formula	symmetry	case	method	volume per atom [Å³/atom]	expt.
AgF	P6_3/mmc, no. 194	(0001)-plane biaxial strain: -2.4%	r²SCAN	13.8	unstrained AgF (Fm-3m): volume 14.89 Å³/atom (diffraction)
Zr2C	P-3m1, no. 164	-	BEEF-vdW	17.4	-